Computed values

AcScTeO6 (space group P312) / HSE06 / calculated largest gap near E_F: 4.758 eV / calculated energy gap between occupied and unoccupied states: 4.758 eV
CaIrO3-type magnesium metasilicate, point defect Bi_Si, 25% Bi / DD-r2SCANH (remark: doubtful) / calculated largest gap near E_F: 3.458 eV; vs expt.: undoped MgSiO3 (enstatite, Pbca): band gap 8.8 eV (300 K, normal-incidence specular reflectance)
thortveitite-type Sc2Ge2O7 (space group C2/m), Pb substituting for Sc, 1 in 6 / HSE06 / calculated largest gap near E_F: 3.468 eV / calculated energy gap between occupied and unoccupied states: 1.060 eV / total magnetization of the cell: 1 μB / max. atomic spin moment m_s: 0.218 μB
InAl4N5 (space group Imm2), neutral point defect V_N (next to 3 Al and 1 In), 50-atom cell / HSE06 / calculated largest gap near E_F: 2.433 eV / calculated energy gap between occupied and unoccupied states: 0.904 eV / total magnetization of the cell: 1 μB / max. atomic spin moment m_s: 0.068 μB; vs expt.: Al0.8In0.2N (alloy, P63mc): band gap 4.44 eV (film, in the basal plane, 300 K, spectroscopic ellipsometry)
cinnabar-type mercury(II) oxide, point defect Be_Hg, 16.7% Be / evGW0@r2SCAN / calculated largest gap near E_F: 2.858 eV / calculated energy gap between occupied and unoccupied states: 2.858 eV; vs expt.: undoped HgO (Pnma): band gap 1.9 eV (powder)
Sc6Cu2O (space group P21/c), point defect Li_Cu, 1 in 8 / PBE0 / calculated largest gap near E_F: 0.726 eV / calculated energy gap between occupied and unoccupied states: 0.726 eV
MgZnS2 (space group P-4m2), point defect Ga_Zn, 1 in 8 / PBEsol / calculated largest gap near E_F: 2.058 eV / calculated energy gap between occupied and unoccupied states: 0.000 eV
Cs6Cd6SCl11Br6 (space group C2/m) / HSE06 / calculated largest gap near E_F: 1.940 eV / calculated energy gap between occupied and unoccupied states: 1.940 eV / max. atomic spin moment m_s: 0.716 μB
Ag4CdGe2S7 (space group Cc) / r2SCAN+rVV10 / calculated largest gap near E_F: 1.171 eV / calculated energy gap between occupied and unoccupied states: 1.171 eV
Cd3ZnS4 (space group Pm) / HSE06 / calculated largest gap near E_F: 2.256 eV / calculated energy gap between occupied and unoccupied states: 2.256 eV
Bi5SbSe3Te6, two-dimensional (2D) nanosheet / HSE06 / calculated largest gap near E_F: 1.179 eV / calculated energy gap between occupied and unoccupied states: 1.179 eV
Y2NiF8 (space group C2/m) / HISS / calculated largest gap near E_F: 7.849 eV / calculated energy gap between occupied and unoccupied states: 7.849 eV / max. atomic spin moment m_s: 1.808 μB
KLiCrO4 (space group I-4) / HSE06 / calculated largest gap near E_F: 4.597 eV / calculated energy gap between occupied and unoccupied states: 4.597 eV
cinnabar-type mercury selenide, point defect Si_Se, 1 in 12 / HSE06+D3(BJ) (remark: doubtful) / calculated largest gap near E_F: 0.491 eV; vs expt.: undoped HgSe (F-43m): band gap 0.0 eV (zero-gap material)
GaAl4As2Sb3 (space group R3m), Zn substituting for Ga, 14.3% Zn / r2SCAN / calculated largest gap near E_F: 0.599 eV / calculated energy gap between occupied and unoccupied states: 0.000 eV
ScGaAl6N8 (space group Pm), neutral point defect Ga_Al (site 2 of 6), 32-atom cell / MS1 / calculated largest gap near E_F: 3.930 eV / calculated energy gap between occupied and unoccupied states: 3.930 eV
NaNiAsO4 (space group P-1), neutral O vacancy (3-fold site), 42-atom cell / N12-SX / calculated largest gap near E_F: 3.272 eV / calculated energy gap between occupied and unoccupied states: 3.272 eV / total magnetization of the cell: 12 μB / max. atomic spin moment m_s: 1.720 μB
Ga4NPAs2 (space group P-4m2), point defect Se_As, 1 in 8 / r2SCAN / calculated largest gap near E_F: 0.295 eV / calculated energy gap between occupied and unoccupied states: 0.000 eV
SnGe5Si2 (space group I-4) / HSE06 / calculated largest gap near E_F: 0.782 eV / calculated energy gap between occupied and unoccupied states: 0.782 eV
Cs2BaCd2Se4 (space group C2/m), point defect S_Se (3-fold site), 1 in 12 / GW (G0W0 from r2SCAN) / calculated largest gap near E_F: 2.688 eV / calculated energy gap between occupied and unoccupied states: 2.688 eV
rock salt indium nitride, point defect Zn_In, 1 in 16 / r2SCAN / calculated largest gap near E_F: 0.452 eV / calculated energy gap between occupied and unoccupied states: 0.000 eV; vs expt.: undoped InN (P63mc): band gap 0.67 eV
AgHgPS4 (space group Pc) / r2SCAN / calculated largest gap near E_F: 1.901 eV / calculated energy gap between occupied and unoccupied states: 1.901 eV; vs expt.: band gap 2.63 eV (optical band gap)
CsAsH (space group C2/m), point defect Si_As, 1 in 12 / HISS / calculated largest gap near E_F: 1.272 eV / calculated energy gap between occupied and unoccupied states: 1.272 eV / total magnetization of the cell: 1 μB / max. atomic spin moment m_s: 0.065 μB
MgCd3Zn2O6 (space group Cm) / BLYP / calculated largest gap near E_F: 0.511 eV / calculated energy gap between occupied and unoccupied states: 0.511 eV
Cd2Zn2SeTe3 (space group Pm), neutral O interstitial, 32-atom cell / r2SCANh / calculated largest gap near E_F: 1.861 eV / calculated energy gap between occupied and unoccupied states: 1.861 eV
Ba4SbTe2Br (space group I4/mmm), neutral point defect Te_Sb, 40-atom cell / HSE06 / calculated largest gap near E_F: 1.291 eV / calculated energy gap between occupied and unoccupied states: 0.000 eV
K2HN3C3O3 (space group Cmcm) / PBE0 / calculated largest gap near E_F: 6.731 eV / calculated energy gap between occupied and unoccupied states: 6.731 eV; vs expt.: optical gap 4.94 eV (UV absorption cut-off edge)
4H-ZnS (space group P63mc), Hf substituting for Zn (site 2 of 2), 1 in 16 / PBE0 (remark: doubtful: the moment doesn't fit the electron count, so bands are partly filled on this k-mesh) / calculated largest gap near E_F: 2.701 eV / calculated energy gap between occupied and unoccupied states: 0.000 eV / total magnetization of the cell: 1.5 μB / max. atomic spin moment m_s: 0.782 μB; vs expt.: undoped ZnS (4H, P63mc): band gap 3.85 eV
SnPt4S10 (space group P-1) / B3LYP / calculated largest gap near E_F: 2.016 eV / calculated energy gap between occupied and unoccupied states: 2.016 eV
NbVO5 (space group C2), neutral point defect Vac_O (site 1 of 6), 28-atom cell / PBEsol+U (remark: doubtful) / calculated largest gap near E_F: 1.067 eV
lithium peroxide (LiO) (space group P-6m2), neutral point defect V_Li (site 1 of 2), 48-atom cell / HSE06 (remark: doubtful: a missing or small moment may come from starting with too little spin, or none) / calculated largest gap near E_F: 3.901 eV / calculated energy gap between occupied and unoccupied states: 0.000 eV; vs expt.: undoped LiO (P63/mmc): optical gap 3.0 eV (powder, 295 K, UV/Vis diffuse reflectance)
ScBi2InO6 (space group R3), point defect Cd_Sc, 14.3% Cd / HSE06 (remark: doubtful: the run may have ended in a false, metastable or unconverged electronic or spin state) / calculated largest gap near E_F: 3.874 eV / calculated energy gap between occupied and unoccupied states: 0.000 eV / max. atomic spin moment m_s: 0.081 μB